Formula & Space group & Case & Theory & Result & expt. \\
\hline
BaLaCu2Bi2 & P-3m1 & - & r2SCAN & wavenumber of the lowest-lying optical phonon at the Brillouin zone centre (negative if imaginary) 56.64 cm^-1 & - \\
double perovskite Ba2ScTaO6 & Fm-3m & - & PBEsol & calculated bandgap energy 3.11 eV & band gap = 4.66 eV (powder, diffuse reflectance) \\
cubic FeIn intermetallic & Pm-3m & - & SCAN & N(E) within ~0.2 eV of EF 0.988 states/eV per atom; average Fermi velocity 3.580 10⁵ m/s; spin polarization near the Fermi level -80.17 %; maximum local spin moment 2.617 Bohr magnetons & - \\
orthorhombic V4NiPd intermetallic & Cmmm & -1.5% equibiaxial strain in (001) & SevenNet-l3i5 (machine-learned potential) & wavenumber of the lowest-lying optical phonon at the Brillouin zone centre (negative if imaginary) 62.95 cm^-1 & - \\
orthorhombic Ta3TiCo2 intermetallic & Fmm2 & - & PBEsol & N(E) within ~0.4 eV of EF 1.028 states/eV per atom; frequency of the highest optical mode at Γ in the computed cell 312.0 cm^-1; E_mix (ref. Ta2Co and Ti2Co, both I4/mcm) 4.988 meV/atom & - \\
delafossite copper aluminum oxide & R-3m & +0.5% equibiaxial strain in (10-10) & PBEsol+DMFT & max. long-lived d moment (PM state) 0.000 Bohr magnetons; largest instantaneous d-shell magnetic moment 0.360 Bohr magnetons & - \\
Zr2TiHfO8 & C222 & - & TPSS & calculated minimum direct band gap 3.126 eV & - \\
chalcopyrite silver aluminum sulfide & - & -1.2% equibiaxial strain in (110) & r2SCAN & calculated minimum direct band gap 2.560 eV & unstrained AgAlS2 (chalcopyrite, I-42d): band gap = 3.13 eV \\